DFT results

Calculations on barite-type CaSO4 with r²SCAN shifted to the HSE06 gap yield a long-wavelength refractive index of 1.67, an ion-clamped dielectric constant of 2.78, an optical constant n at 589 nm of 1.68, a long-wavelength refractive-index anisotropy of 0.023, a Δn(589 nm) of 0.024 and a constringence of 79. Experiment gives CaSO4 (anhydrite, Cmcm) a refractive index of 1.575 (at 589 nm, single value), an electronic permittivity of 2.5 (polycrystal, at optical frequencies) and a size of the birefringence of 0.044 (single crystal, average value for the natural mineral).
Calculations on K5NaO3 [C2/m, No. 12] with r²SCAN shifted to the HSE06 gap yield a long-wavelength refractive index of 1.71, an ion-clamped dielectric constant of 2.91, an optical constant n at 589 nm of 1.92, a long-wavelength refractive-index anisotropy of 0.069, a Δn(589 nm) of 0.175 and a direct optical absorption onset E_onset at 1 μm⁻¹ of 2.13 eV.
With r²SCAN+rVV10 shifted to the HSE06 gap, we obtain for CaLaAgTe3 [P21/m, No. 11] a long-wavelength refractive index of 2.83, an ion-clamped dielectric constant of 8.01, an optical constant n at 589 nm of 3.33, a long-wavelength refractive-index anisotropy of 0.051, a Δn(589 nm) of 0.211 and a direct optical absorption onset E_onset at 1 μm⁻¹ of 2.07 eV.
Calculations on NdV2O6(IO3) [Pbcm] with r²SCAN shifted to the HSE06 gap yield a long-wavelength refractive index of 2.09, an ion-clamped dielectric constant of 4.36, an optical constant n at 589 nm of 2.16, a long-wavelength refractive-index anisotropy of 0.076, a Δn(589 nm) of 0.078 and a constringence of 22.
With r²SCAN+rVV10 shifted to the HSE06 gap, we obtain for C22H40N6NiO2 [P-1] a long-wavelength refractive index of 1.63, an ion-clamped dielectric constant of 2.65, an optical constant n at 589 nm of 1.64, a long-wavelength refractive-index anisotropy of 0.087, a Δn(589 nm) of 0.091 and a constringence of 63.
With r²SCAN shifted to the HSE06 gap, we obtain for K2CaNb2O7 [I4/mmm] a long-wavelength refractive index of 2.01, an ion-clamped dielectric constant of 4.06, an optical constant n at 589 nm of 2.07, a long-wavelength refractive-index anisotropy of 0.063, a Δn(589 nm) of 0.061 and a constringence of 25.
Calculations on YAB (YAl3(BO3)4) [R32, No. 155] with r²SCAN shifted to the HSE06 gap yield a long-wavelength refractive index of 1.71, an ion-clamped dielectric constant of 2.94, an optical constant n at 589 nm of 1.73, a long-wavelength refractive-index anisotropy of 0.059, a Δn(589 nm) of 0.061 and a constringence of 79. When YAl3(BO3)4 (R32) is measured, the refractive index is 1.7553 (at 1064 nm, in the basal plane) and the size of the birefringence is 0.0684 (at 1064 nm).
With r²SCAN+rVV10 shifted to the HSE06 gap, we obtain for LiNbBr6 [R-3] a long-wavelength refractive index of 2.46, an ion-clamped dielectric constant of 6.08, an optical constant n at 589 nm of 3.12, a long-wavelength refractive-index anisotropy of 0.065, a Δn(589 nm) of 0.207 and a direct optical absorption onset E_onset at 1 μm⁻¹ of 2.19 eV.
With r²SCAN+rVV10 shifted to the HSE06 gap, we obtain for C9H14EuN3O10S3 [P-1, No. 2] a long-wavelength refractive index of 1.77, an ion-clamped dielectric constant of 3.13, an optical constant n at 589 nm of 2.02, a long-wavelength refractive-index anisotropy of 0.249, a Δn(589 nm) of 0.527 and a direct optical absorption onset E_onset at 1 μm⁻¹ of 2.13 eV.
Calculations on C24H36N2NiO8 [P1, No. 1] with r²SCAN+rVV10 shifted to the HSE06 gap yield a long-wavelength refractive index of 1.63, an ion-clamped dielectric constant of 2.64, an optical constant n at 589 nm of 1.65, a long-wavelength refractive-index anisotropy of 0.064, a Δn(589 nm) of 0.071 and a constringence of 44.
Calculations on MoNF3 [P-1] with r²SCAN+rVV10 shifted to the HSE06 gap yield a long-wavelength refractive index of 1.94, an ion-clamped dielectric constant of 3.76, an optical constant n at 589 nm of 2.00, a long-wavelength refractive-index anisotropy of 0.304, a Δn(589 nm) of 0.355 and a constringence of 19.
Calculations on K2NbOF5 [I4] with r²SCAN shifted to the HSE06 gap yield a long-wavelength refractive index of 1.51, an ion-clamped dielectric constant of 2.27, an optical constant n at 589 nm of 1.52, a long-wavelength refractive-index anisotropy of 0.107, a Δn(589 nm) of 0.115 and a constringence of 57.
Calculations on cubic RbMnF3 with r²SCAN+U shifted to the HSE06 gap yield a long-wavelength refractive index of 1.51, an ion-clamped dielectric constant of 2.27, an optical constant n at 589 nm of 1.52, a constringence of 78, a direct optical absorption onset E_onset at 1 μm⁻¹ of 6.84 eV and a calculated onset–gap separation (E_onset − E_gap) of 1.35 eV. In the lab, it shows a refractive index of 1.459 and an electronic permittivity of 2.1 (300 K, infrared reflectivity).
Calculations on C18H16FN [P-1, No. 2] with r²SCAN+rVV10 shifted to the HSE06 gap yield a long-wavelength refractive index of 1.79, an ion-clamped dielectric constant of 3.19, an optical constant n at 589 nm of 1.83, a long-wavelength refractive-index anisotropy of 0.295, a Δn(589 nm) of 0.332 and a constringence of 24.
Calculations on C33H34BLiN2O6 [P1] with r²SCAN+rVV10 shifted to the HSE06 gap yield a long-wavelength refractive index of 1.72, an ion-clamped dielectric constant of 2.97, an optical constant n at 589 nm of 1.76, a long-wavelength refractive-index anisotropy of 0.186, a Δn(589 nm) of 0.206 and a constringence of 26.
Calculations on Li2IrCuH6 [P-3m1] with r²SCAN shifted to the HSE06 gap yield a long-wavelength refractive index of 2.02, an ion-clamped dielectric constant of 4.07, an optical constant n at 589 nm of 2.09, a long-wavelength refractive-index anisotropy of 0.239, a Δn(589 nm) of 0.280 and a direct optical absorption onset E_onset at 1 μm⁻¹ of 2.95 eV.